Calculated properties

## Ca1 O3 (Aea2, orthorhombic)
HSE06 results
volume: 12.3 Å3/atom

## Cl6 Cs1 In1 Zn1 (P312, trigonal)
GGA-PBEsol results
unit cell dimension a: 6.450 Å
cell parameter along the c axis: 7.766 Å

## Si3 Ta5 (Fmmm, orthorhombic), platinum replacing tantalum (site 1 of 3), 1 out of 20
r²SCAN results
substitutional energy: 0.76 eV

## D019 Ni₃In, titanium replacing indium, 1 out of 6
GGA-PBEsol results
substitutional energy: -1.39 eV

## SrFe2NAs (Cmcm)
GGA-PBEsol results
unit cell dimension a: 3.860 Å
lattice parameter b: 10.53 Å
cell parameter along the c axis: 6.789 Å
ρ_calc: 6.939 g/cm^3
mean distance to the closest neighbouring atom: 2.040 Å
shortest interatomic contact: 1.727 Å

## (110) Br6 Cs2 Mn1 surface (Fm3̄m, cubic), 11.2 Å thick film
r²SCAN results
γ_surf: 0.12 J m⁻²

## Bi1 Sb2 Sc4 (I4̄2d, tetragonal), cadmium replacing antimony, 1 out of 8
OFR2 results
density of states N(E) averaged over approximately EF ± 0.4 eV: 0.974 states/eV per atom

## (112̄0) Bi1 Ga4 In1 surface (P6/mmm, hexagonal), 9.5 Å thick film
PBEsol+D3 results
remark: doubtful
density of states N(E) averaged over approximately EF ± 0.2 eV: 0.377 states/eV per atom

## Ag2 Sb1 Sc1 (P4/mmm, tetragonal), niobium replacing scandium, 1 out of 8
HSE06 results
substitutional energy: 2.31 eV

## Hf1 N5 Ti4 (I4/mmm, tetragonal)
MACE-MPA-0 (machine-learned potential) results
GH: 150.2 GPa
E_VRH: 374.8 GPa
elastic stiffness constant C11: 465.6 GPa
elastic stiffness constant C12: 188.4 GPa
elastic stiffness constant C13: 118.0 GPa
elastic stiffness constant C33: 456.8 GPa
measured: Ti0.8Hf0.2N (alloy, Fm-3m): Young's modulus 447 GPa (film, Berkovich nanoindentation)

## Co1 F6 Li2 Mg1 (R3, rhombohedral)
GGA-PBEsol results
ΔHf: -2.71 eV per atom

## CdInSbSe, (11-20) film, about 9 Å thick (on the ordered crystal's own axes), with As for the outermost Sb
HSE06 results
theoretical energy gap: 1.74 eV

## Sb1 Se4 Sn2 (Fdd2, orthorhombic)
PET-OMAD-S (machine-learned potential) results
remark: without LO-TO splitting
highest-frequency Γ mode without LO–TO splitting: 183 cm^-1

## Co8 Ni4 Pd1 Pt3 (P3m1, trigonal)
r²SCAN results
remark: doubtful: it includes the strain energy of another functional's geometry
formation energy referenced to the P3m1 phases of NiCo₂Pd and NiCo₂Pt: -1.851 meV/atom

## Nb3 Si2 (P4/mbm, tetragonal), strontium replacing niobium (6-fold site), 1 out of 18
rev-vdW-DF2 results
density of states N(E) averaged over approximately EF ± 0.4 eV: 0.548 states/eV per atom

## (100) Ge1 S2 surface (Fdd2, orthorhombic), 11.9 Å thick film
GGA-PBEsol results
remark: doubtful: the cells may differ in a second way, such as a distortion that only some of them made, so their differences needn't come from the stated change
electron affinity: 4.46 eV